DFT results

formula  space group  system  experimental value  method  remark  calculated band gap [eV]
HfZr6In  Amm2  -  -  PBEsol  doubtful: it relaxed to a cell whose proportions differ from the given one's by over 8%  0.00
BeZnHg3Te5  Pm  -3% equibiaxial strain in (001)  -  GW (G₀W₀@r²SCAN)  -  0.65
IrCo2AgAl4  R-3m  -  -  HISS  -  0.00
CsCl-type magnesia  -  at 8 GPa  MgO (Fm-3m) at ambient pressure: band gap 7.8 eV  HSE06  -  4.73
Ca5Cd4Sn  P4/mmm  -  -  HSE06  -  0.00
Lu2Zn3Si  Fmmm  on the lattice of Sc2Zn3Si  -  HSE06  -  0.00
SrRhPdO6  P312  -  -  HSE06  doubtful  0.74
AgSc3As2Te2  P-4m2  in the AgIn3As2Te2 lattice  -  PBEsol  -  0.55
Zn4HgSeTe4  P1  +2.4% biaxial strain in the (001) plane  -  r2SCAN  -  0.96
MoO3  Cmcm  +1% uniaxial strain along [010]  unstrained MoO3 (orthorhombic alpha-MoO3, Pnma): band gap 3.2 eV  r²SCAN+rVV10  -  0.33
cesium vanadium trichloride (CsVCl3)  P63/mmc  -  -  M06-SX  doubtful: the run may have ended in a false, metastable or unconverged electronic or spin state  0.00
Y2CuAgSe4  Pm  under biaxial strain of +2.4% in the (001) plane, other dimensions fixed  -  PBEsol  -  1.19